Computed values

Q: What does r²SCAN+rVV10 give for Li3ScTi4Co2Ni3Ge5 in No. 5?
A: The volume is 13 Å³/atom.

Task: estimate the r²SCAN result for Al3Ge in No. 51 (NSP calculation).
Answer: volume 18 Å³/atom

Task: estimate the r²SCAN result for YFe3 in R-3m.
Answer: volume 16 Å³/atom

Q: What does r²SCAN give for alumina in No. 36?
A: The volume is 13 Å³/atom.
As measured, Al2O3 (R-3c) has a volume of 8.47 Å³/atom (300 K, diffraction).

Q: What does r²SCAN give for Li2O2 in Pbca?
A: The volume is 9 Å³/atom.
In the lab, Li2O2 (P63/mmc) shows a volume of 8.47 Å³/atom (diffraction).

Task: estimate the HSE06 result for InMoO3 in No. 148.
Answer: volume 12 Å³/atom

Task: estimate the r²SCAN result for WB in P63/mmc.
Answer: volume 11 Å³/atom
Experiment gives WB (I41/amd) a volume of 10.27 Å³/atom (diffraction).

Task: estimate the r²SCAN+rVV10 result for Ca2Y3Te4Cl2 in No. 164.
Answer: volume 29 Å³/atom

Q: What does HSE06+D3 give for BaTe3O8 in No. 84?
A: The volume is 13 Å³/atom.

Q: What does r²SCAN+U give for V4WO9 in No. 2?
A: The volume is 13 Å³/atom.

Task: estimate the r²SCAN result for ZnInPS in R3m.
Answer: volume 23 Å³/atom

Q: What does r²SCAN+rVV10 give for calcium sulfate in No. 92?
A: The volume is 13 Å³/atom.
Measurements on CaSO4 (Cmcm) find a volume of 12.73 Å³/atom (diffraction).

Q: What does r²SCAN give for TmTa5B12 in No. 47?
A: The volume is 9 Å³/atom.

Q: What does r²SCAN give for NiMn5N5 in P4/nmm?
A: The volume is 9 Å³/atom.

Q: What does r²SCANh give for mercurous tungstate in No. 15?
A: The volume is 16 Å³/atom.

Q: What does r²SCAN give for Ti3MoN4 in No. 194?
A: The volume is 10 Å³/atom.